{"formula": "ordered Ba₀.₅Sr₀.₅ZrO₃", "sg": "Amm2", "case": "[001] axis strained uniaxially by +1.2%", "xc": "AM05", "electron effective mass m* [m_0]": 0.53}
{"formula": "TaHfN", "sg": "P4/nmm", "xc": "PBE", "atomic volume [A^3/atom]": 14.6}
{"formula": "VGeSi", "sg": "P4mm", "xc": "MACE-MPA-0 (machine-learned potential)", "frequency of the lowest Γ-point optical mode (negative values denote imaginary frequencies) [cm^-1]": 81.37}
{"formula": "TiFe₃N", "sg": "Pm3̄m", "xc": "PBEsol", "atomic volume [A^3/atom]": 10.3}
{"formula": "TaNbN", "sg": "P31m", "xc": "PBEsol", "calculated VBM–CBM gap [eV]": 0.00}
{"formula": "BVO₄", "sg": "I4̄", "case": "at a pressure of 2 GPa", "xc": "HSE06", "calculated lowest direct band-gap energy E_dir [eV]": 4.516}
{"formula": "CdI2-type platinum diselenide", "case": "(0001) in-plane biaxial strain of +1.5%", "xc": "PBE+D3(BJ)", "atomic volume [A^3/atom]": 20.0, "measured": "unstrained PtSe2 (P-3m1): volume 20.18 Å³/atom (diffraction)"}
{"formula": "NaGdTiO₄", "sg": "Pbcm", "xc": "PBE+U", "unit-cell parameter a [Å]": 12.68, "unit-cell parameter b [Å]": 5.423, "unit-cell parameter c [Å]": 5.306}